DFT results

Al3As2Sb (P3m1), +1.5% uniaxial strain along [0001] by DFT (PBEsol) → average transverse strain -0.319 %
InGaAlP3 (indium gallium aluminum phosphide) (Cm) by r2SCAN meta-GGA (remark: doubtful) → CBM effective mass 0.36 m_0
HFeS2 (Cmcm), at 3 GPa by DFT (PBEsol) (remark: doubtful) → atomic volume 13.0 A^3/atom
Ta2H (ditantalum hydride) (C2/m) by optB86b-vdW → density of states within about 0.2 eV of the Fermi energy 0.532 states/eV per atom, mean Fermi velocity ⟨vF⟩ 5.354 10⁵ m/s
Zn3S2Se (I-4m2), (001)-plane biaxial strain: -1% by r2SCAN meta-GGA → atomic volume 20.4 A^3/atom
NaLaTe2 (R-3m) by DFT-LDA → E_f -1.39 eV atom⁻¹
ordered Zr0.25Hf0.75N (C2/m) by PET-OMat-S (machine-learned potential) (remark: without LO-TO splitting) → highest optical phonon frequency at Γ 504 cm-1
antifluorite magnesium plumbide, under uniaxial strain of -1% in the [110] direction by EAM (force field) → atomic volume 30.6 A^3/atom; vs experiment: unstrained Mg2Pb (Fm-3m): volume 26.62 Å³/atom (diffraction)
Al3As2PO12 (C2), under uniaxial strain of -1.6% in the [001] direction by CHGNet 0.3.0 (machine-learned potential) → strain energy per atom 0.544 meV per atom, longitudinal stress in uniaxial tension (+) or compression (−) -0.738 GPa
VSnS3Se (P3m1), strained +1.2% in shear between [11-20] and [1-100] by PBE+D3(BJ) (remark: doubtful: the average over energy may be far from the value at the Fermi level itself, and can even change the other way) → density of states within about 0.2 eV of the Fermi energy 0.259 states/eV per atom
VPtTe4 (P2/m), +6.75% shear strain between [100] and [010] by DFT-LDA → total magnetic moment per atom 0.25 Bohr magnetons per atom
cubic Laves phase YIr2, (001)-plane biaxial strain: -1.5% by vdW-DF → density of states within about 0.2 eV of the Fermi energy 0.559 states/eV per atom
In3Sn intermetallic (Cmmm), +1.5% (010) biaxial strain, out-of-plane dimension fixed by DFT-LDA → density of states within about 0.2 eV of the Fermi energy 0.448 states/eV per atom, mean Fermi velocity ⟨vF⟩ 10.06 10⁵ m/s, strain energy per atom 4.083 meV per atom, mean in-plane stress (negative in compression) 1.702 GPa
Sn2Sb2Se5 (Cm) by WC (remark: doubtful: it includes the strain energy of another functional's geometry) → E_f -0.30 eV atom⁻¹; vs experiment: Sn2Sb2Se5 (phase not stated): formation enthalpy -338.6 kJ/mol, or -0.3899 eV/atom (298 K, EMF)
ScAlP2 (scandium aluminum phosphide) (P3m1) by DFT (PBEsol) → softest optical mode frequency at q = 0 (negative if unstable) 66.99 cm-1
MgGeO2 (Cmc2_1), under uniaxial strain of -0.75% in the [010] direction by DFT-LDA → CBM effective mass 0.39 m_0
Mn3Tl2Te6O18 (P-1) by PBE+U → a-axis lattice constant 5.400 Å, b 10.06 Å, unit cell dimension c 10.08 Å
orthorhombic barium titanate, (001)-plane biaxial strain: +1% by HSE06 hybrid DFT → computed min. direct gap 4.414 eV; vs experiment: unstrained BaTiO3 (P4mm): smallest direct gap 3.05 eV (298 K, optical absorption)
Na2BiNbO6 (R3) by vdW-DF-C09 → E_f -2.03 eV atom⁻¹
vacancy-ordered double perovskite rubidium hexabromostannate by DFT (PBE) → CBM effective mass 0.39 m_0
HfSnS3Se (P3m1) by DFT-LDA → computed bandgap energy 0.34 eV
In2SbAs (P-4m2), at 4 GPa by DFT (PBE) → atomic volume 30.5 A^3/atom
Ca2SnPCl3 (P4/mmm) by rev-vdW-DF2 → atomic volume 26.6 A^3/atom
Sc2Se2Te, isolated sheet by revPBE → directionally averaged hole effective mass (harmonic mean) 0.173 m_0